DFT results

| Compound | Space group | System | Functional | Remark | Result | measured |
|---|---|---|---|---|---|---|
| WPt3Si4 | Pm | - | r²SCAN | - | mean distance from the W site to its 10 nearest neighbours 2.679 Å | - |
| TiAs | P6_3/mmc | -2% isotropic strain within the (0001) plane | PET-OMat-S (machine-learned potential) | - | volume 17.1 Å³ per atom | - |
| Ag2NiAl | P3m1 | pressurized to 2.5 GPa | r²SCAN | - | lattice constant a 2.821 Å; lattice constant c 8.508 Å; density 8.538 g/cm³; mean distance to the nearest neighbour 2.551 Å; mean distance from the Ni site to its 3 nearest neighbours 2.383 Å | - |
| C7Sn | P3m1 | - | revPBE | doubtful: it includes the strain energy of another functional's geometry | formation energy 0.90 eV per atom | - |
| YCu3S3 | R-3 | - | HSE | - | calculated smallest direct gap 2.608 eV | YCu3S3 (trigonal, P-3): band gap 1.78 eV (conductivity) |
| SrZrSb2 | R-3m | at the lattice parameters of SrZrBi2 | GGA-PBEsol | - | density of states within about 0.2 eV of the Fermi level 0.253 states/eV per atom; mean Fermi velocity 5.552 10⁵ m/s | - |
| InGa2AlO6 | R3 | +3.38% shear strain between [0001] and [11-20] | r²SCAN | doubtful | hole mass (harmonic mean over directions) 2.131 m_e | - |
| CaF2 | Fm-3m | - | HSE06@PBE | - | calculated smallest direct gap 9.472 eV | smallest direct gap 11.7 eV (fluorite, single crystal, Γ15-Γ1 interband transition, above exciton peak, reflection spectra) |
| K2AuP | Cmcm | - | GGA-PBE | - | lattice constant a 9.904 Å; lattice constant b 7.384 Å; lattice constant c 6.377 Å; density 4.360 g/cm³; mean distance to the nearest neighbour 2.865 Å | a = 9.787, b = 7.395, c = 6.168 Å (diffraction, on the paper's own axes) |
| NaLiGa2Se4 | C2221 | - | BLYP | doubtful: it includes the strain energy of another functional's geometry | formation energy -0.89 eV per atom | - |
| Nb2CN | P3m1 | - | GGA-PBEsol | - | density of states within about 0.2 eV of the Fermi level 0.698 states/eV per atom; mean Fermi velocity 3.328 10⁵ m/s | - |
| cubic perovskite CaZrO3 | - | Pm-3m starting model | HSE06@PBE | - | calculated smallest direct gap 5.635 eV | - |